Simulation summary

Crystal  Space group  System  Method  Remark  Result  observed
MgO3Zn2  Cm  -  r2SCAN  doubtful: it includes the strain energy of another functional's geometry  formation energy from the elements -2.0 eV atom⁻¹  -
AsGaInSb (11-20) surface  R3m  slab thickness = 4.4 Å  PBE  -  mean NN distance 2.552 Å; vertical distance between the film's topmost and bottommost nuclei 2.840 Å; shortest interatomic distance d_min 2.472 Å  -
AgCoCu3 (010) surface  Imm2  slab thickness = 7.3 Å  PBE  -  WF 4.4 eV  -
corundum-type gallia  -  -  PBE  -  average high-frequency dielectric constant 4.487; n∞ (orientational average) 2.118; birefringence (ne − no) -0.027  electronic permittivity = 3.69 (α, corundum); Ga2O3 (R-3c): refractive index = 2.01 (film, 269 nm, at 633 nm, spectroscopic ellipsometry)
NbO5Ta (010) surface  P21/m  slab thickness = 7.7 Å  PBEsol  -  surface energy γ 0.7 J m-2  -
CoGe2Ir (100) surface  P21  slab thickness = 9.5 Å  PBEsol  -  theoretical band gap 0.0 eV  -
FeNi2Pt (110) surface  Pmmm  slab thickness = 4.2 Å  PBEsol  -  WF 5.2 eV  -
AsHg3ISe4  P63mc  -  HSE06@PBE  -  theoretical minimum direct band gap 2.029 eV  -